Calculated properties

* Sr3FeGe2O8 (space group #15): PBE+U net spin moment 0.29 μB per atom
* Zn2Cd2Se3Te (space group #25): DFT-PBE (remark: doubtful) direction-averaged hole mass mh (harmonic mean) 0.156 m₀
* GeSiO4 (space group #5): DFT (LDA) (remark: doubtful) direction-averaged hole mass mh (harmonic mean) 3.103 m₀
* VSnTe4 (space group #156), no spin: DFT-r2SCAN mean density of states in a window of roughly ±0.4 eV centred on EF 0.848 states/eV per atom
* rutile NiF2, -1.6% biaxial strain in the (001) plane: DFT-HSE06 calculated minimum direct band gap 6.013 eV, max. atomic spin moment ms 1.778 μB; vs experiment: unstrained NiF2 (P42/mnm): band gap = 9.0 eV, ordered moment = 1.99 μB (for Ni, at a low temperature)
* HfZr2Nb2O10 (space group R-3m), -2% biaxial strain in the (0001) plane: DFT-PBE lattice strain perpendicular to the (0001) planes 2.766 %
* GaAlB2N4 (space group #6): DFT-PBE calculated band gap 3.83 eV
* ScV2N2Br (space group #187), +4.5% uniaxial strain along [1-100]: optB88-vdW mean density of states in a window of roughly ±0.2 eV centred on EF 0.867 states/eV per atom, strain-induced change in total energy 18.10 meV/atom, σ_uniaxial (tensile > 0) 9.347 GPa
* ω-Ti: EAM (force field) cell volume per atom 17.5 Å³/atom; vs experiment: Ti (P63/mmc): volume = 17.66 Å³/atom (diffraction)
* KLaZrTiO6 (space group #82): DFT-PBEsol cell volume per atom 12.7 Å³/atom
* NaBa4V3O12 (space group Im-3m): PBE+U max. atomic spin moment ms 0.000 μB
* Na2AgBi3S6 (space group #12), -1% biaxial strain in the (001) plane: DFT-PBE cell volume per atom 23.6 Å³/atom